According to r2SCAN meta-GGA, triclinic Ba4Se3S5 (P1, No. 1) has a unit-cell edge length a of 4.860 Å, a b-axis lattice constant of 9.207 Å, a c lattice constant of 9.535 Å, a density of 4.182 g cm⁻³ and a mean nearest-neighbour distance of 2.551 Å. According to r2SCAN meta-GGA, hexagonal VTaN2 (P-6, No. 174) ([1-100] axis strained uniaxially by +1.5%) has a DOS within ~0.4 eV of EF of 0.224 states/eV per atom. In the lab, unstrained LaAlO3 (Pm-3m) shows a volume of 11.08 Å³/atom (diffraction). At the PET-MAD-S 1.6+D3(BJ) (machine-learned potential) level, tetragonal LaAlO3 (LAO) (I4/mcm, No. 140) (+1% isotropic strain within the (001) plane) shows a cell volume per atom of 10.8 Å^3/atom. At the GGA-PBE level, hexagonal GaInBi2O6 (P-6m2, No. 187) (keeping the Lu2InGaO6 lattice) shows a harmonic average of the effective mass of holes over crystal directions of 1.262 m0. According to WC, hexagonal PtLi2 (P63/mmc, No. 194) has a DOS within ~0.2 eV of EF of 0.138 states/eV per atom. According to GGA-PBEsol, In2TeP (P4mm) (at 1 GPa) has a cell volume per atom of 25.1 Å^3/atom. According to DFT-LDA, monoclinic ScTaO4 (scandium tantalate) (Pc, No. 7) has a lowest Γ-point phonon frequency excluding acoustic modes (imaginary reported as negative) of 135.2 cm⁻¹. According to HSE06 hybrid DFT, hexagonal B2NP (P-6m2, No. 187) has a theoretical lowest direct band-gap energy E_dir of 0.816 eV. At the GGA-PBEsol level, orthorhombic Pb2ScNbO6 (lead scandium niobate) (Amm2, No. 38) shows a cell volume per atom of 13.7 Å^3/atom. According to r2SCAN+D3(BJ), monoclinic In2TeSe (Cm, No. 8) has a unit-cell edge length a of 17.59 Å, a b-axis lattice constant of 4.182 Å, a c lattice constant of 7.189 Å, a density of 5.510 g cm⁻³, a mean nearest-neighbour distance of 2.700 Å and a conventional unit cell angle β of 95.95 deg. According to r2SCAN meta-GGA, orthorhombic Zn2CdMgO4 (Pmm2, No. 25) (remark: doubtful: it includes the strain energy of another functional's geometry) has a formation enthalpy of -1.82 eV per atom. Experiment gives Zn2CaGe2 (I4/mmm) a volume of 19.23 Å³/atom (diffraction). According to AM05, tetragonal Zn2CaGe2 (P4/nmm, No. 129) has a cell volume per atom of 18.9 Å^3/atom. At the r2SCAN+rVV10 level, monoclinic Hf3CeSi4 (Pm, No. 6) (remark: doubtful) shows a DOS within ~0.2 eV of EF of 0.589 states/eV per atom. According to vdW-DF-cx, InGaAl2Se6 (P-3m1) has a DOS within ~0.2 eV of EF of 0.367 states/eV per atom. According to PET-OMAD-S (machine-learned potential), rhombohedral Ag5AsBr2 (R-3m, No. 166) has a cell volume per atom of 22.0 Å^3/atom. At the DFT-LDA level, trigonal WTaS2Se2 (P3m1, No. 156) (+0.5% isotropic strain within the (0001) plane) (remark: doubtful) shows a DOS within ~0.4 eV of EF of 0.350 states/eV per atom. According to vdW-DF-cx, MoReTe4 (P-6m2) has a DOS within ~0.2 eV of EF of 0.613 states/eV per atom, a spin polarization near the Fermi level of 19.73 % and a maximum local spin moment of 0.401 μB. In experiments on Au (Fm-3m), the volume is 16.96 Å³/atom (diffraction). According to PET-OMat-S (machine-learned potential), fcc gold has a cell volume per atom of 17.9 Å^3/atom. At the PET-OMat-S (machine-learned potential) level, tetragonal Cu3Ru (P4/mmm, No. 123) shows a formation enthalpy of 0.18 eV per atom. In the lab, ZnO (F-43m) shows a band gap of 3.27 eV (zinc blende). According to revPBE, zinc-blende ZnO has a theoretical electronic band gap of 0.92 eV. According to PBE+U, orthorhombic FeSr2F6 (Cmce, No. 64) has a formation enthalpy of -3.66 eV per atom. At the DFT-LDA level, tetragonal SnGeSi6 (P-42m, No. 111) shows a cell volume per atom of 21.5 Å^3/atom. At the PET-OMat-S (machine-learned potential) level, a freestanding sheet of BiPb3Sb5Te12 shows a formation enthalpy of -0.21 eV per atom. According to GGA-PBE, rhombohedral Ta2AgNaO6 (R3, No. 146) has a theoretical electronic band gap of 2.08 eV.